Simulation summary

CaHgAs (#194)
functional: DFT (LDA)
remark: doubtful
density of states within about 0.2 eV of the Fermi level: 0.358 states/eV per atom

RuAsP (#31)
functional: DFT-PBEsol
elastic Debye temperature: 551.0 K

Au4InSb (#216)
functional: MACE-MPA-0 (machine-learned potential)
volume: 21 Å³/atom

Sc2InGaO6 (#146), -1% biaxial strain in the (11-20) plane
functional: HSE06+D3(BJ)-ATM
computed smallest direct gap: 5.613 eV

Ni3Cu3Sn2 (Pm)
functional: DFT-PBEsol
volume: 13 Å³/atom

In4Ga3As7 (R3m), -3% biaxial strain in the (0001) plane
functional: HSE06+D4
computed band gap: 0.5 eV

ZrPtGe (F-43m)
functional: DFT-PBEsol
mean electron effective mass: 1.08 m_e

Na2Li2OTe (#166)
functional: DFT-PBEsol
mean electron effective mass: 0.25 m_e

Y10Ge3Si3 (P-62m)
functional: MACE-MPA-0 (machine-learned potential)
formation energy: -0.8 eV/atom

NaZnP (#129)
functional: DFT (LDA)
computed band gap: 0.8 eV

LiZn (P4/mmm)
functional: DFT-PBEsol
volume: 14 Å³/atom
lab value: LiZn (Fd-3m): volume = 15.14 Å³/atom (diffraction)

SrAs2O6 (P-31m), at 8 GPa
functional: PET-OMat-S (machine-learned potential)
volume: 12 Å³/atom

AlGaP2 (P-4m2)
functional: GFN1-xTB (tight binding)
remark: without LO-TO splitting
highest zone-center phonon frequency: 369 cm-1

GaP (#166), +1.2% biaxial strain in the (0001) plane
functional: DFT-PBEsol
lowest optical phonon at the zone centre (negative if imaginary): 69.33 cm⁻¹

NbSiC2 (#186)
functional: SevenNet-l3i5 (machine-learned potential)
shear modulus (Hill average): 59.42 GPa
Young's modulus (Hill average): 160.5 GPa
elastic constant C11: 292.0 GPa
elastic constant C12: 117.5 GPa
elastic constant C13: 122.2 GPa
elastic constant C33: 301.4 GPa

SrPbTi2O6 (#123), -2% biaxial strain in the (001) plane
functional: HSE03
computed smallest direct gap: 2.984 eV